Simulation summary

According to DFT-HSE06, Li₂GeO₃ (Cmc2₁, #36) has a computed VBM–CBM gap of 5.6 eV. Experimentally, Li2GeO3 (Cmc21) has an optical gap of 6.0 eV. At the DFT-r2SCAN level, AlInSb₂ (R3m, #160) (ε_biax = +0.75% in the (0001) plane) shows an a-axis lattice constant of 4.535 Å, a length of lattice vector c of 21.98 Å, a ρ of 4.903 g/cm^3, an average nearest-neighbor distance of 2.722 Å, a minimum first-shell coordination distance d_min of Sb of 2.671 Å and a longest Sb bond length in the first coordination shell of 2.838 Å. According to r2SCAN+SOC, Ag₄CuZn (C2/m, #12) has a N(E) within ~0.2 eV of EF of 0.258 states/eV per atom. At the DFT-PBEsol level, CdCuAgGeSe₃S (P1, #1) shows a G_VRH of 19.95 GPa, a polycrystalline Young's modulus (Hill) of 54.16 GPa, a highest Γ-point phonon frequency of the simulation cell of 335.6 1/cm, an E_mix (ref. AgCuCdGeSe₄ and AgCuCdGeS₄, both I-4) of 1.845 meV atom⁻¹, a ν_VRH of 0.357 and a speed of sound (longitudinal, polycrystalline) of 4.005 km/s. At the HISS level, Sn₂RbCsO₃ (R-3m, #166) (ε_biax = -0.8% in the (10-10) plane) shows a mean atomic volume of 24 Å^3/atom. According to PET-OMAD-S (machine-learned potential), Al₇GaN₈ (P3m1, #156) has a mean atomic volume of 11 Å^3/atom. According to DFT-r2SCAN, InAl4P3As2 (Imm2) (-2.4% biaxial strain in the (001) plane) has a mean atomic volume of 22 Å^3/atom. At the DFT-r2SCAN level, BiIn₂Au₂Sb (P-4m2, #115) (ε_biax = +3% in the (001) plane) (remark: doubtful) shows an elastic strain energy of 13.26 meV atom⁻¹. At the DFT-HSE06 level, Au₂Pd₃V (Cmmm, #65) (keeping the TiPd₃Au₂ lattice) (remark: doubtful: the cell isn't fully relaxed) shows a computed VBM–CBM gap of 0.0 eV. At the AM05 level, WSi₂ (Fddd, #70) shows a N(E) within ~0.2 eV of EF of 0.299 states/eV per atom. At the DFT-r2SCAN level, Co₆MoTa (P-6m2, #187) shows a mean atomic volume of 11 Å^3/atom. At the r2SCAN+D3(BJ) level, tungstenite (WS₂) (P6₃/mmc, #194) (under 4 GPa pressure) shows a lowest optical phonon frequency at Γ (imaginary shown as negative) of 36.73 1/cm, an orientation-averaged phonon thermal conductivity at room temperature of 141.0 W/m-K, an in-plane (⊥ c) lattice thermal conductivity at room temperature of 206.0 W/m-K, a κL,c(300 K) of 11.01 W/m-K and an isotopically pure lattice thermal conductivity κ_pure at room temperature, averaged over x, y and z of 202.0 W/m-K. Measurements on WS2 (P63/mmc) at ambient pressure find a thermal conductivity of 53 W/(m K) (bilayer), a thermal conductivity of 124 W/(m K) (in the basal plane, 295 K) and a thermal conductivity of 1.7 W/(m K) (along c, 295 K). At the DFT-HSE06 level, Zn₂NbTi (P4/mmm, #123) (remark: doubtful: it includes the strain energy of another functional's geometry) shows a ΔEf of -0.2 eV/atom. At the GFN1-xTB (tight binding) level, GeSi₅ (I-4m2, #119) (under 2 GPa pressure) shows a mean atomic volume of 22 Å^3/atom. According to r2SCAN+rVV10, NiTa (P4/mmm, #123) (keeping the TaPd lattice) has a N(E) within ~0.2 eV of EF of 0.858 states/eV per atom, a mean magnitude of the group velocity on the Fermi surface of 4.548 10⁵ m/s, a spin polarization ratio near the Fermi energy of -2.08 %, a largest on-site spin moment of 0.301 Bohr magnetons, a ħω_p (directional average) of 5.972 eV and a ħω_p,ab of 6.207 eV. According to DFT-PBEsol, Pd₃Pt₆ScY₂ (C2/m, #12) (ε_biax = -0.75% in the (010) plane) has a mean atomic volume of 16 Å^3/atom. According to DFT (LDA), AlMgSr₂ (R3m, #160) (keeping the Sr₂MgZn lattice) (remark: doubtful: it relaxed to a cell whose proportions differ from the given one's by over 8%) has a N(E) within ~0.2 eV of EF of 1.066 states/eV per atom and a mean magnitude of the group velocity on the Fermi surface of 2.730 10⁵ m/s. At the DFT-r2SCAN level, GaO (Immm) shows a lowest optical phonon frequency at Γ (imaginary shown as negative) of 155.9 1/cm, an orientation-averaged phonon thermal conductivity at room temperature of 16.88 W/m-K and an isotopically pure lattice thermal conductivity κ_pure at room temperature, averaged over x, y and z of 16.99 W/m-K. At the vdW-DF-cx level, RbSi (P3m1, #156) shows a mean atomic volume of 36 Å^3/atom. Experimentally, RbSi (P-43n) has a volume of 34.66 Å³/atom (293 K, diffraction). According to DFT-HSE06, AlGaTe₂ (Pnma, #62) has a computed minimum direct band gap of 1.892 eV. According to SCAN+rVV10, TiTaC (Pmmn, #59) has a N(E) within ~0.2 eV of EF of 0.566 states/eV per atom. According to rVV10, SnTiZrS₆ (P3m1, #156) (under uniaxial strain of -1% in the [11-20] direction) has a mean atomic volume of 22 Å^3/atom. At the PET-OMAD-S (machine-learned potential) level, MgBeGe2As2P2 (C2) shows a polycrystalline transverse sound velocity of 2.984 km/s and a Debye temperature ΘD from the average sound velocity of 360.6 K. According to HISS, NdCuSi (P63/mmc) has a computed VBM–CBM gap of 0.0 eV.